Mg₂AgBiO₄ [Pmc2₁]
functional: DFT (PBEsol)
V/N: 13.4 Å^3/atom

WReTe4 [Cm]
functional: DFT-LDA
V/N: 24.9 Å^3/atom

WS₂, atomically thin sheet, biaxial in-plane strain ε = +1.5%
functional: revPBE
wavenumber of the lowest-lying optical phonon at the Brillouin zone centre (negative if imaginary): 276.8 1/cm

InGaSeTe [R3m], under biaxial strain of -3% in the (0001) plane, other dimensions fixed
functional: DFT-LDA
remark: without LO-TO splitting
highest optical phonon frequency at Γ: 267 1/cm

hexagonal GaN, -1.5% equibiaxial strain in (0001)
functional: Tersoff (force field)
remark: without LO-TO splitting
highest optical phonon frequency at Γ: 813 1/cm
measured: unstrained GaN (P63mc): highest zone-centre phonon 692 cm⁻¹ (300 K, inelastic x-ray scattering)

Mo₂Ru₅Co [Amm2], under biaxial strain of +2% in the (010) plane, other dimensions fixed
functional: DFT (PBE)
⟨dNN⟩: 2.688 Å
distance from ruthenium to the closest atom in its first coordination shell: 2.655 Å
longest Ru bond length in the first coordination shell: 2.834 Å

RuRh₃Co₂ [C2/m], +2.4% equibiaxial strain in (001)
functional: SevenNet-l3i5 (machine-learned potential)
V/N: 13.6 Å^3/atom

KLaSn₂O₆ [P4/mmm], initial symmetry: Cm (No. 8)
functional: DFT (PBEsol)
total-energy difference E − E_P4/mmm: 0.01 meV per atom

MnSe₂O₆ [P2₁/c]
functional: DFT (PBE)
V/N: 14.6 Å^3/atom

Cs₂TiCl₆ [Fm3̄m], at 6 gigapascals
functional: TPSS
electron effective mass m*: 1.89 m0

MnHg2Ga2 [Fmmm], -2.4% biaxial strain in the (001) plane
functional: DFT (PBEsol)
remark: not the ground state
average DOS within approximately ±0.2 eV of the Fermi level: 0.527 states/eV per atom
spin polarization around the Fermi energy: -92.41 %
largest on-site spin moment: 1.212 Bohr magnetons
total energy per atom referenced to zero strain: 14.25 meV per atom
mean biaxial stress (tension positive): -4.960 GPa

Pb2ZrTaO6 [P4/mmm], -1.5% biaxial strain in the (001) plane
functional: r2SCAN meta-GGA
average DOS within approximately ±0.2 eV of the Fermi level: 0.434 states/eV per atom
total energy per atom referenced to zero strain: 8.161 meV per atom
mean biaxial stress (tension positive): -6.107 GPa

Pd₃Ru₂PtSi₃ [Amm2], under biaxial strain of +2% in the (001) plane, other dimensions fixed
functional: DFT (PBE)
average DOS within approximately ±0.2 eV of the Fermi level: 0.593 states/eV per atom
total energy per atom referenced to zero strain: 13.97 meV per atom
mean biaxial stress (tension positive): 7.369 GPa

ordered Al₀.₅In₀.₅N [Cm], under biaxial strain of +1.5% in the (001) plane, other dimensions fixed
functional: DFT-LDA
calculated minimum direct band gap: 1.140 eV
measured: Al0.5In0.5N (alloy, wurtzite, P63mc): optical gap 2.56 eV (film, sputtered on sapphire, degenerate n-type 10^20-10^21 cm-3, Burstein-Moss shifted)

LaScAl₂O₆ [I4̄2m]
functional: DFT (PBEsol)
V/N: 10.1 Å^3/atom

ordered CdS₀.₅Se₀.₅ [Pmn2₁]
functional: r2SCAN meta-GGA
calculated energy band gap: 1.23 eV

Li₅SbO₅ [C2/m]
functional: DFT (PBE)
V/N: 10.4 Å^3/atom
measured: volume 9.64 Å³/atom (diffraction)

ε-In₂S₃
functional: PBEsol+D3
remark: doubtful: it includes the strain energy of another functional's geometry
total-energy difference E − E_I41/amd: -7.86 meV per atom

GaAl2As2Sb [P3m1], on the lattice of GaAl2P2Sb
functional: DFT-LDA
remark: doubtful: differences from other cells or methods may come from unequal k-meshes, smearings or other settings
elastic stiffness constant C44: 30.55 GPa

BiSbSeTe₂ [R3m], uniaxial strain ε = +1.2% along [0001]
functional: PBE+D3(BJ)
total energy per atom referenced to zero strain: 0.379 meV per atom
uniaxial stress (+ tensile, − compressive): 0.409 GPa

InGa₂AsSb₂ [I4̄m2], uniaxial strain ε = -0.5% along [100]
functional: SevenNet-l3i5+D3(BJ) (machine-learned potential)
V/N: 28.5 Å^3/atom

Sn₃N₄ [P31c]
functional: DFT (PBEsol)
remark: doubtful: the gap is so narrow that the bands may be inverted
orientationally averaged effective hole mass (harmonic average): 1.491 m0

Ge3N4 [P31c], +1.5% biaxial strain in the (0001) plane
functional: DFT (PBE)
electron effective mass m*: 0.25 m0

Sn₂GeSeTe₂ [P3m1]
functional: PET-OMat-S (machine-learned potential)
remark: without LO-TO splitting
highest optical phonon frequency at Γ: 157 1/cm

Er4RhNi6P6 [Im-3m]
functional: DFT (PBE)
formation energy from the elements: -0.96 eV atom⁻¹

Li₂NbBiO₆ [R3]
functional: DFT-LDA
formation energy from the elements: -2.15 eV atom⁻¹

WC-type VN
functional: BLYP
V/N: 9.0 Å^3/atom
measured: VN (Fm-3m): volume 8.82 Å³/atom (293 K, diffraction)

LiGa2 [Fm-3m]
functional: DFT (PBE)
average DOS within approximately ±0.2 eV of the Fermi level: 0.390 states/eV per atom
mean magnitude of the group velocity on the Fermi surface: 11.61 10⁵ m/s
isotropic shear modulus μ (Hill approximation): 6.15 GPa
isotropic Young's modulus in the Voigt–Reuss–Hill (VRH) scheme: 17.44 GPa
elastic stiffness constant C11: 41.99 GPa
elastic stiffness constant C12: 31.72 GPa

ordered Sn₀.₅Si₀.₅O₂ [P2₁]
functional: TPSS
remark: doubtful: it includes the strain energy of another functional's geometry
formation energy from the elements: -2.14 eV atom⁻¹

Li₂AgP [P6₃/mmc], at 4.5 gigapascals
functional: DFT (PBEsol)
average DOS within approximately ±0.2 eV of the Fermi level: 0.076 states/eV per atom

Zr₃WRu₂Si₃ [Amm2], +3% equibiaxial strain in (001)
functional: DFT (PBE)
average DOS within approximately ±0.2 eV of the Fermi level: 0.432 states/eV per atom
total energy per atom referenced to zero strain: 28.97 meV per atom
mean biaxial stress (tension positive): 8.966 GPa

SrPbTi₂O₆ [P4/mmm], -2% equibiaxial strain in (001)
functional: HSE06 hybrid DFT
calculated minimum direct band gap: 3.220 eV